{"formula": "2H β-GaSe", "case": "free-standing 2D crystal, 2-layer-thick film", "xc": "PBE+D4", "theoretical smallest direct gap [eV]": 1.585, "experimental value": "bulk GaSe (P63/mmc): smallest direct gap 1.97 eV (powder, diffuse reflectance)"}